First-principles data

With PBEsol, we obtain for BaTa₂Nb₅O₉ (P4/mmm) an enthalpy of formation of -2.40 eV per atom. With HSE06, we obtain for Zn₂AuInTe₄ (I4̄) a calculated smallest direct band-gap energy Eg,dir of 0.96 eV. With HSE06, we obtain for Co₃ScO₆ (C2/m) (temperature: 300) a lattice contribution to the thermal conductivity at 300 K, maximum over all directions (Boltzmann transport, HSE06) of 43.07 W/m-K, an average isotopically pure lattice thermal conductivity at 300 K (BTE, HSE06) of 31.87 W/m-K, a fraction of the scattering of heat-carrying phonons arising from four-phonon (4ph) processes in an HSE06 Boltzmann transport calculation at 300 K of 3.2 %, a Λ50 at 300 K (phonon BTE, HSE06) of 51.6 nm, a κ_lat (a axis, 300 K, HSE06 BTE) of 43.07 W/m-K and a b-axis lattice thermal conductivity at 300 K (HSE06, phonon BTE) of 35.95 W/m-K. With r²SCAN+U, we obtain for langbeinite-type Rb₂Ni₂(SO₄)₃ an average volume per atom of 12.9 Å^3/atom. With revTPSS, we obtain for Fe₃Cu (Fm3̄m) a volumetric mass density of 8.49 g/cm3 and a N(EF) of 0.70 per eV per atom. With r²SCAN, we obtain for Ca4HfN4 (P-1) an average volume per atom of 16.8 Å^3/atom. With r²SCAN+U, with HSE06's ε∞, we obtain for KNa₂CaFe₂(PO₄)₃ (C2/c) an ω_max(Γ) with LO–TO splitting of 1173 cm⁻¹ and an inverse effective dielectric constant (1/ε∞ − 1/ε_0) of 0.267. Calculations on LaMnSbO (P4/nmm) (temperature: 300, mass of: Sb, mass: 74.9) with Boltzmann equation in r²SCAN, with Sb's mass set to 74.9 (remark: without scattering by spins) yield a κl,b (300 K, BTE, r2SCAN, mass substitution on one element) of 8.50 W/m-K and a r²SCAN Boltzmann transport lattice thermal conductivity κ_lat along c at 300 K with an artificial mass for one element of 4.04 W/m-K. Calculations on Al₃SnGeSb₃ (R3m) (temperature: 300, mass of: Al, mass: 69.7) with Boltzmann equation in r²SCAN+rVV10, with Al's mass set to 69.7 yield an average lattice thermal conductivity at 300 K (BTE, r2SCAN) with the atomic mass of one element changed of 31.95 W/m-K, a phonon thermal conductivity κph in the highest-κ direction at 300 K, from the Boltzmann equation with r2SCAN and a modified mass for one element of 34.39 W/m-K, a lattice thermal conductivity along the least conductive direction at 300 K (BTE, r2SCAN, one element's atomic mass modified) of 27.07 W/m-K, a κ_lat anisotropy ratio (max/min) at 300 K from the r2SCAN phonon BTE with mass substitution on a single element of 1.27, an isotopically pure average lattice thermal conductivity at 300 K (r2SCAN, BTE, one element's mass changed) of 32.86 W/m-K and a mean fractional linewidth ⟨Γ/ω⟩ at T = 300 K from the phonon BTE (r2SCAN, one element assigned a different mass) of 0.47 %. Calculations on GaGeSbO₆ (P4₂nm) with r²SCAN yield a shear modulus of 124 GPa and a modulus of elasticity of 315 GPa. Calculations on LiNi12O13 (C2/m) with r²SCAN+DMFT at 600 K with no U on the anions yield a conductivity spectral weight from 0 to 0.5 eV in DMFT, normalised to its band-theory value of 7 %, a DMFT-calculated visible light transmission (VLT) through a 10 nm metal layer of 88 %, a flat-surface solar absorptivity calculated by DMFT of 86 %, a DMFT absorption coefficient at 5000 nm of 12.8 per μm, a DMFT-calculated reflectivity R at λ = 5000 nm of 72 % and a PM-phase bandgap Eg in the DMFT calculation of optical spectra of 0.0 eV. Calculations on Fe₂TiO₅ (Cc) with r²SCAN+U yield an average volume per atom of 10.5 Å^3/atom. Experiment gives Fe2TiO5 (C2/c) a volume of 10.43 Å³/atom (diffraction). Calculations on KBaPrTeS₂ (Cmcm) with r²SCAN+rVV10 yield a bulk modulus K of 43 GPa. With r²SCAN, we obtain for Al₂WCN₂ (R3m) a bulk modulus K of 251 GPa. With r²SCAN, we obtain for NaBiS₂ (R3̄m) a high-frequency relative permittivity of 7.63, a wavenumber of the lowest optical phonon at the Γ point of 78 cm⁻¹, an ω_max(Γ) with LO–TO splitting of 276 cm⁻¹ and an average frequency of the IR-active modes of 86 cm⁻¹. With HSE06, we obtain for Sc₂Si₄O₁₁ (P1̄) a calculated bandgap of 6.60 eV.